Crystal; Symmetry; Case; measured; Method; Remark; Result
In4NSb3; R3m; -; -; DFT (PBEsol); -; density of states within about 0.2 eV of the Fermi level 0.208 states/eV per atom
Re3Pt12Cu; P4/mmm, tetragonal; shear strain of +1.5% between the [001] and [100] directions; -; DFT (PBEsol); -; "density of states within about 0.4 eV of the Fermi level 1.141 states/eV per atom; energy relative to the unstrained cell 1.417 meV/atom; shear stress 2.071 GPa"
Pb2SnSiP4; I-4, tetragonal; -; -; DFT (r2SCAN); -; energy of formation 0.02 eV per atom
Ca2ZnO3; P-3m1, trigonal; -; -; SevenNet-0+D3(BJ) (machine-learned potential); -; volume 12.3 Å³ per atom
Sc3CoIn; P63/mmc; -; -; DFT (r2SCAN); -; volume 21.0 Å³ per atom
MnRhCoGe; F-43m; +1% uniaxial strain along [111]; -; PET-OMat-S (machine-learned potential); -; volume 13.1 Å³ per atom
Zn2Si2PSb2As; C2, monoclinic; -; -; WC; -; calculated band gap 0.39 eV
TaPd3; Pmmn, orthorhombic; -; -; hybrid DFT (HSE06); -; bulk modulus 225 GPa
PbSiOSe2; P212121; -; -; hybrid DFT (HSE06); -; energy of formation -1.22 eV per atom
CF4; C2/c, monoclinic; -; volume 13.32 Å³/atom (diffraction); r²SCAN+D3(BJ); doubtful; volume 12.6 Å³ per atom
C3H5N3O8; Cmc21, orthorhombic; pressure: 4 GPa; -; HSE06+D3(BJ); -; calculated band gap 5.48 eV
MnFe2CoNi; Fmm2; -1% uniaxial strain along [010]; -; hybrid DFT (HSE06); -; net moment 2.35 μB per atom
BaSrInVO6; F-43m, cubic; -; -; TM; -; calculated smallest direct gap 1.815 eV
ordered Cd0.25Hg0.75S; P-43m, cubic; -; -; rSCAN; doubtful: the gap is so narrow that the bands may be inverted; hole mass (harmonic mean over directions) 0.106 m_e
Ti3Al7; C2/m; -3.6% biaxial strain in the (001) plane; -; WC; -; density of states within about 0.2 eV of the Fermi level 0.466 states/eV per atom
Au2In2Sb; P-3m1, trigonal; ε_biax = +2% in the (0001) plane, all other strains zero; -; DFT (PBEsol); -; "energy relative to the unstrained cell 8.710 meV/atom; mean in-plane stress, positive in tension 2.805 GPa"
Y3Sc2GaN6; Pmm2; -; -; hybrid DFT (HSE06); -; calculated band gap 1.37 eV
orthorhombic BaSi2; Pnma; +0.75% biaxial strain in the (010) plane; unstrained BaSi2 (Pnma): volume 29.03 Å³/atom (diffraction); PET-OMAD-S+D3(BJ) (machine-learned potential); -; volume 26.5 Å³ per atom
Ni3Mo2Al; P4/mmm, tetragonal; -; -; rSCAN; doubtful: it includes the strain energy of another functional's geometry; energy of formation -0.19 eV per atom
LaRu2Zn2C; P4/mmm, tetragonal; -; -; optB88-vdW; -; density of states within about 0.2 eV of the Fermi level 0.512 states/eV per atom
PtCu2Al4; C2/m; -; -; PET-OMat-S (machine-learned potential); -; energy of formation -0.33 eV per atom
YSc2Pb4; Immm, orthorhombic; -; -; DFT (r2SCAN); -; energy of formation -0.37 eV per atom
Cs2SCl4Br2; I4/mmm, tetragonal; -; -; PET-OMat-S (machine-learned potential); -; bulk modulus 11 GPa
Ti3TaCd2C2; P3m1, trigonal; lattice parameters set to Ti3TaIn2C2 values; -; PBEsol+DMFT; -; "largest lasting moment of a d shell in the paramagnet 0.104 μB; largest instantaneous moment of a d shell 1.579 μB; mass enhancement of the quasiparticles 1.098"